We ran r2SCAN meta-GGA on AgCu3Ni2Sn2 (space group #25) (+1.5% [100] uniaxial strain) and found that its distance from silver to the furthest atom in its first coordination sphere is 2.869 Å and its average transverse strain is -0.592 %. We ran PET-OMat-S (machine-learned potential) on HfSnS4 (space group #65) (ε_biax = -2% in the (001) plane) and found that its volume is 23 Å³ per atom. We ran PBE+SOC on CuAu-ordered Ga2PAs and found that its volume is 23 Å³ per atom. When ScPb2NbO6 (space group #38) (ε_biax = -1% in the (001) plane) is calculated with LAK, the volume is 14 Å³ per atom. We ran BLYP+D3(BJ) on Mg3Sb2 (space group #164) and found that its calculated E_g is 0.3 eV. In the lab, it shows a band gap of 0.82 eV (0 K). We ran LAK on NiFe (space group #221) (pressure: 7.5 GPa) and found that its volume is 12 Å³ per atom. In the lab, NiFe (P4/mmm) at ambient pressure shows a volume of 11.49 Å³/atom (diffraction). We ran MACE-MPA-0+D3(BJ) (machine-learned potential) on cubic LaAlO3 (space group #221) and found that its ΔH_f is -3.6 eV/atom. In the lab, LaAlO3 (perovskite, R-3c) shows a formation enthalpy of -1801.6 kJ/mol (298 K). We ran GGA-PBE on a sheet of HfVS4 (remark: doubtful) and found that its workfunction is 5.6 eV.